First-principles data

DFT-PBEsol predicts that a neutral B interstitial in PbB2ZrO6 (space group R-3) (30-atom cell) has a calculated widest DOS gap near the Fermi level E<sub>F</sub> of 2.758 eV and a calculated electronic gap between occupied and empty levels of 0.236 eV. HSEsol predicts that the neutral Se vacancy (V<sub>Se</sub>) (site 6 of 6) in a sheet of ordered PtS<sub>0.5</sub>Se<sub>1.5</sub> (calculated in a cell of 36 atoms) has a calculated widest DOS gap near the Fermi level E<sub>F</sub> of 0.990 eV and a calculated electronic gap between occupied and empty levels of 0.990 eV. DFT (LDA) gives a Mo dopant on an Y site (Mo<sub>Y</sub>) in M-YTaO<sub>4</sub> (space group C2/c) (1 of 8 replaced) (remark: doubtful) a calculated widest DOS gap near the Fermi level E<sub>F</sub> of 2.291 eV. When undoped YTaO4 (C2/c) is measured, the band gap is 5.0 eV (transmittance). DFT-r2SCAN predicts that a neutral Ge vacancy in Lu2Ge2O7 (space group C2/m) (33-atom cell) has a calculated widest DOS gap near the Fermi level E<sub>F</sub> of 2.504 eV and a calculated electronic gap between occupied and empty levels of 1.246 eV. DFT-r2SCAN gives the neutral I vacancy (V<sub>I</sub>) in Rb<sub>4</sub>AuICl<sub>2</sub> (space group P2/m) (calculated in a cell of 32 atoms) a calculated widest DOS gap near the Fermi level E<sub>F</sub> of 2.894 eV and a calculated electronic gap between occupied and empty levels of 0.492 eV. DFT-HSE06 gives a neutral Ag-on-Mn antisite in MgAg2MnO4 (space group P2/m) (32-atom cell) a calculated widest DOS gap near the Fermi level E<sub>F</sub> of 0.496 eV, a calculated electronic gap between occupied and empty levels of 0.419 eV, a net spin magnetization integrated over the cell of 10 μB and a largest atomic spin magnetic moment of 3.014 μB. DD-RSH-CAM gives a neutral Al antisite on the Sb site (Al<sub>Sb</sub>) (site 1 of 4) in Ga<sub>4</sub>AlAsSb<sub>4</sub> (space group Imm2) (calculated in a cell of 30 atoms) (remark: doubtful) a calculated widest DOS gap near the Fermi level E<sub>F</sub> of 0.551 eV, a net spin magnetization integrated over the cell of 0.250 μB and a largest atomic spin magnetic moment of 0.042 μB. B3LYP gives a neutral P vacancy in InAlPAs (space group I212121) (32-atom cell) (remark: doubtful) a calculated widest DOS gap near the Fermi level E<sub>F</sub> of 0.841 eV, a net spin magnetization integrated over the cell of 0.500 μB and a largest atomic spin magnetic moment of 0.041 μB. RS-DDH gives a vanadium dopant on an Ag site (site 2 of 2) in Ag<sub>3</sub>AsS<sub>4</sub> (space group Pmn2<sub>1</sub>) (1 of 12 replaced) a calculated widest DOS gap near the Fermi level E<sub>F</sub> of 0.779 eV and a calculated electronic gap between occupied and empty levels of 0.779 eV. DFT-HSE06 gives HgZn<sub>2</sub>SSe<sub>2</sub> (space group Imm2) a calculated widest DOS gap near the Fermi level E<sub>F</sub> of 1.411 eV and a calculated electronic gap between occupied and empty levels of 1.411 eV. HISS gives Ga<sub>2</sub>Ge<sub>2</sub>O<sub>7</sub> (space group C2/m) a calculated widest DOS gap near the Fermi level E<sub>F</sub> of 5.896 eV and a calculated electronic gap between occupied and empty levels of 5.896 eV. r2SCAN50 predicts that a neutral S antisite on the Sn site (S<sub>Sn</sub>) in TiSnS<sub>2</sub>Se<sub>2</sub> (space group P-3m1) (calculated in a cell of 54 atoms) (remark: doubtful) has a calculated widest DOS gap near the Fermi level E<sub>F</sub> of 3.292 eV and a calculated electronic gap between occupied and empty levels of 3.292 eV.